Computed values

formula; symmetry; case; theory; remark; result; measured
W2MoO9; P4/mmm; at 7.5 GPa; PBE; -; change in volume -3.072 %; -
InF3; Pm-3m; (110)-plane biaxial strain: -1%; PBE; -; "energy relative to the unstrained cell 1.912 meV/atom; mean in-plane stress, positive in tension -1.383 GPa"; -
CaHgSn2; P4/mmm; -; PBE; -; "density 7.498 g/cm³; mean distance to the nearest neighbour 3.332 Å; lattice constant a 4.712 Å; lattice constant c 4.770 Å; mean distance from the Hg site to its 12 nearest neighbours 3.345 Å"; -
RuCuAg; I4mm; (110)-plane biaxial strain: +0.5%; PBEsol; -; "density of states within about 0.2 eV of the Fermi level 0.884 states/eV per atom; mean Fermi velocity 3.968 10⁵ m/s; energy relative to the unstrained cell 0.294 meV/atom; mean in-plane stress, positive in tension 0.857 GPa"; -
Ba2MnTeO6; I4/mmm; -; PBE+U; -; formation energy -2.51 eV/atom; -
Nb2O5; Pmmn; -; r2SCAN; -; hole mass (harmonic mean over directions) 2.139 m_e; -
wurtzite AlN; -; -; PET-OMat-S (machine-learned potential); -; formation energy -1.47 eV/atom; formation enthalpy -76.1 kcal/mol (298 K, dissociation pressure)
V; Im-3m; -; LDA; -; "density of states within about 0.2 eV of the Fermi level 1.655 states/eV per atom; mean Fermi velocity 4.252 10⁵ m/s; shear modulus (Hill average) 25.64 GPa; Young's modulus (Hill average) 73.91 GPa; elastic constant C11 313.5 GPa; elastic constant C12 158.5 GPa"; shear modulus 47.9 GPa (by shock compression), Young's modulus 131 GPa (bcc, average), C11 228 GPa (single crystal, 298 K, adiabatic), C12 119 GPa (cubic, single crystal, 293 K)
ordered In0.5Ga0.5P0.5Sb0.5; Pmm2; -; PBEsol; -; lowest optical phonon at the zone centre (negative if imaginary) 48.86 cm⁻¹; -
WC-type NbN; -; under uniaxial strain of +1% in the [0001] direction, other dimensions fixed; PBE; -; lowest optical phonon at the zone centre (negative if imaginary) 500.0 cm⁻¹; -
P2O3; Fd-3m; -; r2SCAN+D3(BJ); -; lowest optical phonon at the zone centre (negative if imaginary) 95.66 cm⁻¹; -
PdAg2Sn; Fm-3m; using the PdNi2Sn cell parameters; PBEsol; -; "density of states within about 0.2 eV of the Fermi level 0.262 states/eV per atom; mean Fermi velocity 12.25 10⁵ m/s"; -
IrCoNiAl3; P4mm; -; PBEsol; doubtful; Drude plasma energy (along c) 4.199 eV; -
ordered Zr0.5Ti0.5Ge; Pmmn; P = 3 GPa; PBE; -; density of states within about 0.2 eV of the Fermi level 0.385 states/eV per atom; -
MgAg; R-3m; -; PBE; -; formation energy -0.13 eV/atom; MgAg (B2, Pm-3m): formation enthalpy -37.6 kJ/mol
SnPtS4; P3m1; -; PET-OMat-S+D3(BJ) (machine-learned potential); -; formation energy -0.50 eV/atom; -
ordered ZnSe0.25Te0.75; I-42m; -; Stillinger-Weber (force field); -; volume 26.9 Å³/atom; -
ordered In0.25Ga0.75Se; P3m1; uniaxial strain ∥ [11-20]: -1.5%; PBE+D3(BJ); -; "energy relative to the unstrained cell 1.454 meV/atom; uniaxial stress, positive in tension -1.183 GPa"; -
epsilon-FeSi; -; -; r2SCAN; -; volume 10.7 Å³/atom; -
RhCo2; P-3m1; -; r2SCAN; -; "density of states within about 0.2 eV of the Fermi level 0.969 states/eV per atom; spin polarisation near the Fermi level -22.27 %; largest spin moment on one atom 2.013 μB"; -
Hf2WSiC4; P3m1; at 4 GPa; r2SCAN; -; density of states within about 0.2 eV of the Fermi level 0.361 states/eV per atom; -
NbSi2C2Sn; P3m1; -; rev-vdW-DF2; -; density of states within about 0.2 eV of the Fermi level 0.670 states/eV per atom; -
monoclinic AlNbO4; -; [001]–[010] shear strain: +3.6%; PBEsol; doubtful; hole mass (harmonic mean over directions) 2.818 m_e; -
MnBr2; -; freestanding sheet; LDA; not the ground state; magnetic moment 1.67 μB/atom; -